First-principles data

ordered Si3.5Ge0.5C3 (space group R3m) | GFN1-xTB (tight binding) | electronic density of states near the Fermi level (within about 0.4 eV) 0.171 states/eV per atom
ordered Ge0.5Si2.5N4 (space group F-43m) | DFT (PBEsol) | volume 8.5 Å³ per atom
Mg2CrMoO8 (space group Amm2), -1.5% uniaxial strain along [100] | PET-OMat-S (machine-learned potential) | strain energy E_s 0.705 meV/atom | uniaxial stress (tension positive) -1.157 GPa
spinel copper(II) gallate (space group Fd-3m) | WC | magnetic moment 0.14 μB per atom
ZrSSe (space group P3m1) | PET-OMAD-S+D3(BJ) (machine-learned potential) | bulk modulus B_0 47 GPa
CSi7 (space group Amm2), +2.4% biaxial strain in the (100) plane, other dimensions held | DFT-LDA | electronic density of states near the Fermi level (within about 0.2 eV) 0.077 states/eV per atom | strain energy E_s 16.28 meV/atom | average in-plane stress (tensile positive) 6.160 GPa
ZrSiC2 (space group Cm) | PET-MAD-S 1.6 (machine-learned potential) | volume 12.2 Å³ per atom
germanium | HSE06 hybrid DFT | computed E_g 0.31 eV
niobium monocarbide (space group P-6m2) | DFT (PBEsol) | volume 11.3 Å³ per atom; vs measured: NbC (Fm-3m): volume 11.16 Å³/atom (diffraction)
iron(II) selenide (space group Cmme), at p = 2 GPa | rev-vdW-DF2 | volume 17.4 Å³ per atom; vs measured: FeSe (P4/nmm) at ambient pressure: volume 19.66 Å³/atom (295 K, diffraction)
Zn5Sn (space group R32) | PET-MAD-S 1.6 (machine-learned potential) (remark: without LO-TO splitting) | highest-frequency Γ mode without LO–TO splitting 202 cm^-1
SnSi7 (space group R3m) | PET-OMat-S (machine-learned potential) (remark: without LO-TO splitting) | highest-frequency Γ mode without LO–TO splitting 488 cm^-1
trigonal Te (space group P3221), +0.5% uniaxial strain along [1-100] | SevenNet-0+D3(BJ) (machine-learned potential) (remark: doubtful: this method may have relaxed the cell to another structure than the given one) | volume 31.0 Å³ per atom; vs measured: unstrained Te (P3121): volume 33.94 Å³/atom (diffraction)
RuNiAl3 (space group I4mm) | r²SCAN+rVV10 | electronic density of states near the Fermi level (within about 0.2 eV) 0.302 states/eV per atom
Sr2Pt5Cd5 (space group P-6m2) | AM05 (remark: doubtful: it includes the strain energy of another functional's geometry) | E_f -0.42 eV/atom
Ni4MgGe (space group P-6m2) | PET-OMat-S (machine-learned potential) | VRH shear modulus G 38.45 GPa | Young's modulus (Voigt–Reuss–Hill average) 106.3 GPa | C11 239.9 GPa | C12 146.6 GPa | C13 69.27 GPa | C33 297.5 GPa
alpha-tin(II) sulfide, -2.4% biaxial strain parallel to (100) | DFT-LDA | lowest zone-center optical phonon frequency (negative if imaginary) 39.61 cm^-1
beta-NaFeO2-type zinc germanium nitride | DFT-LDA (remark: doubtful: it includes the strain energy of another functional's geometry) | E_f -0.63 eV/atom
TiCo2Be (space group Fm-3m) | SevenNet-0 (machine-learned potential) | volume 10.9 Å³ per atom
Tl3Al (space group P-6m2), at p = 2 GPa | r2SCAN meta-GGA | volume 25.9 Å³ per atom
ordered Ta0.5Nb0.5W (space group C2/c) | PET-OMAD-S (machine-learned potential) | bulk modulus B_0 225 GPa
ordered Cd0.5Zn0.5F2 (space group Cmmm), at p = 6 GPa | PET-MAD-S 1.6+D3(BJ) (machine-learned potential) | volume 12.6 Å³ per atom
MnTe (space group P63/mmc) | DFT (PBE) | ⟨v_F⟩ 3.297 10⁵ m/s | maximum local spin moment 3.801 μ_B; vs measured: ordered moment 5 μB (NiAs type, for Mn)
HfFe2 (space group Fd-3m), opposite spins on successive (001) layers | DFT (PBE) | electronic density of states near the Fermi level (within about 0.2 eV) 1.444 states/eV per atom | maximum local spin moment 0.721 μ_B
CaCd2As2 (space group P-3m1) | PBEsol+D3 | electron effective mass 0.05 m₀
SmLaSb2Te2 (space group P4mm), +0.75% biaxial strain parallel to (100) | DFT (PBEsol) | magnetic moment 0.87 μB per atom
ThPt3 (space group Pm-3m) | r2SCAN meta-GGA | lowest zone-center optical phonon frequency (negative if imaginary) 91.20 cm^-1
PbSnSe2 (space group R3m) | DFT-LDA | volume 31.4 Å³ per atom
HgCdSeTe (space group P4/mmm) | DFT-LDA (remark: doubtful) | ⟨v_F⟩ 7.218 10⁵ m/s
HfZrSi2 (space group P21/c), -3% uniaxial strain along [001] | PET-MAD-S 1.6 (machine-learned potential) | volume 17.1 Å³ per atom
ZrP2S6 (space group Fdd2) | DFT (PBEsol) | electron effective mass 1.74 m₀
Cs4TiSnCl12 (space group P4/mmm), at p = 2 GPa | HSEsol | computed lowest direct bandgap 3.617 eV